Simulation summary

compound & symmetry & system & theory & remark & result & experiment \\
\hline
Si3CGe2 & Imm2 & +3% biaxial strain in the (001) plane & SevenNet-l3i5 (machine-learned potential) & doubtful: it relaxed to a cell whose proportions differ from the given one's by over 8% & volume 17.9 Å3/atom & - \\
Ni4N & Pm-3m & - & vdW-DF-C09 & - & electronic DOS in a window of about ±0.2 eV centered on the Fermi energy 1.586 states/eV per atom; near-E_F spin polarization -43.77 %; largest on-site spin moment 0.617 Bohr magnetons & - \\
ZnHgSSe & Pmm2 & +3% biaxial strain in the (001) plane, other dimensions held & revPBE & doubtful: the gap is so narrow that the bands may be crossed or inverted & calculated band gap E_g 0.05 eV & - \\
AlCsO2 & Fd-3m & +1% biaxial strain parallel to (001) & PBEsol & - & strain energy 0.969 meV/atom; direction-averaged in-plane stress σ_ip (positive for tension) 1.028 GPa & - \\
Ga3InNSb3 & R3m & - & PET-OMAD-S (machine-learned potential) & - & volume 24.5 Å3/atom & - \\
PdTiZrSi3 & Amm2 & - & PBEsol & - & ρ 5.832 g/cc; average nearest-neighbor distance 2.604 Å; lattice parameter a 3.750 Å; cell length b 3.727 Å; lattice constant c 13.44 Å; average distance from the Pd site to its 12 nearest neighbors 2.759 Å & - \\
PdPt3Si4 & Pm & +1.2% biaxial strain parallel to (100) & PBEsol & - & lattice parameter a 5.516 Å; cell length b 3.610 Å; lattice constant c 6.027 Å; ρ 11.12 g/cc; average nearest-neighbor distance 2.424 Å; minimum first-shell distance around Pd 2.423 Å & - \\
SiO2 & P6322 & under 4 GPa pressure & MACE-MPA-0 (machine-learned potential) & without LO-TO splitting & highest Γ-point phonon frequency 1263 1/cm & SiO2 (P42/mnm) at ambient pressure: highest zone-centre phonon 966.2 cm⁻¹ (Raman) \\
Fe7MnB4 & Cmm2 & - & PBE & doubtful: it includes the strain energy of another functional's geometry & ΔH_f -0.28 eV atom⁻¹ & - \\
Nb3VSe6 & P6322 & +2.25% uniaxial strain along [1-100], other dimensions held & PET-OMat-S (machine-learned potential) & - & strain energy 4.826 meV/atom; axial stress under uniaxial loading (tensile positive) 3.315 GPa & - \\
CdZn2O3 & C2 & - & PBEsol & - & volume 13.2 Å3/atom & - \\
MnCoSn2 & Fm-3m & -2.4% biaxial strain in the (111) plane, other dimensions held & PBEsol & not the ground state & electronic DOS in a window of about ±0.2 eV centered on the Fermi energy 0.772 states/eV per atom; average electron speed at the Fermi level 2.196 10⁵ m/s; near-E_F spin polarization 42.26 %; largest on-site spin moment 0.262 Bohr magnetons; direction-averaged in-plane stress σ_ip (positive for tension) -0.360 GPa & - \\
Al2YLuO6 & P4/mmm & under 1.5 GPa pressure & PBEsol & - & volume 9.9 Å3/atom & - \\
GeSSe & - & two-dimensional crystal, lattice parameters set to SnSSe values & GLLB-SC & - & conduction-band effective mass 0.35 mₑ & - \\
GaIn3Se2S2 & P3m1 & +1.5% biaxial strain parallel to (0001) & PBE+D3(BJ) & - & conduction-band effective mass 0.08 mₑ & - \\
Ti2SrBaO6 & Pmm2 & - & PBE & - & ρ 5.402 g/cc; average nearest-neighbor distance 2.079 Å; lattice parameter a 3.962 Å; cell length b 7.922 Å; lattice constant c 4.080 Å; average distance from the Sr site to its 4 nearest neighbors 2.700 Å & - \\
R-Nb2O5 & C2/m & - & PBEsol & - & calculated band gap E_g 2.32 eV & Nb2O5 (orthorhombic, Pbam): band gap 3.5 eV \\
InCuBaH6 & F-43m & - & PBE & - & electronic DOS in a window of about ±0.2 eV centered on the Fermi energy 0.132 states/eV per atom & - \\
PbZnTe2 & I4/mcm & - & PET-MAD-S 1.6 (machine-learned potential) & - & volume 28.8 Å3/atom & - \\
half-Heusler MnPdSb & F-43m & spins alternating (001) planes & AM05 & - & electronic DOS in a window of about ±0.4 eV centered on the Fermi energy 0.457 states/eV per atom; largest on-site spin moment 4.221 Bohr magnetons & MnPdSb (F-43m): ordered moment 3.95 μB (for Mn, XMCD sum rules) \\
Mg4TiSnO8 & P2/m & - & PBEsol & - & bulk modulus 146 GPa & - \\
cubic TiPbO3 & - & starting from the Pm-3m structure & PBE & doubtful: it includes the strain energy of another functional's geometry & relative total energy (I4/m phase taken as zero) 41.48 meV/atom & - \\
WRuIrCo & Pmmm & +1.5% uniaxial strain along [100] & PBEsol & - & lattice parameter a 3.766 Å; cell length b 3.717 Å; lattice constant c 3.798 Å; ρ 16.74 g/cc; average nearest-neighbor distance 2.646 Å; minimum first-shell distance around Ir 2.646 Å & - \\
GaSc2YN4 & P2/m & - & GW (G₀W₀@PBE) & - & calculated band gap E_g 1.18 eV & - \\
NiAg2O2 & R-3m & - & LAK & - & electronic DOS in a window of about ±0.2 eV centered on the Fermi energy 0.400 states/eV per atom; near-E_F spin polarization 82.97 %; largest on-site spin moment 0.967 Bohr magnetons & - \\
BN & Fmm2 & - & PBE & doubtful: it includes the strain energy of another functional's geometry & relative total energy (P63/mmc phase taken as zero) -0.37 meV/atom & - \\
CSi3O8 & C2/m & - & HSE06@PBE & - & calculated band gap E_g 5.22 eV & - \\
rutile-type NiF2 & - & -1.6% biaxial strain parallel to (001) & PBEsol & without LO-TO splitting & highest Γ-point phonon frequency 511 1/cm & - \\
TiHfO4 & Pmma & Pmma atomic arrangement with 100% mixed pairs & PET-OMAD-S (machine-learned potential) & - & volume 18.4 Å3/atom & - \\
MgAg & R-3m & - & PBE & - & volume 19.0 Å3/atom & MgAg (Pm-3m): volume 17.64 Å³/atom (diffraction) \\
CuAu-ordered Ga2SbAs & P-4m2 & +0.8% biaxial strain in the (100) plane & PET-OMat-S (machine-learned potential) & without LO-TO splitting & highest Γ-point phonon frequency 228 1/cm & - \\
Ti6IrAu & Pm-3 & - & PET-MAD-S 1.6 (machine-learned potential) & - & bulk modulus 136 GPa & - \\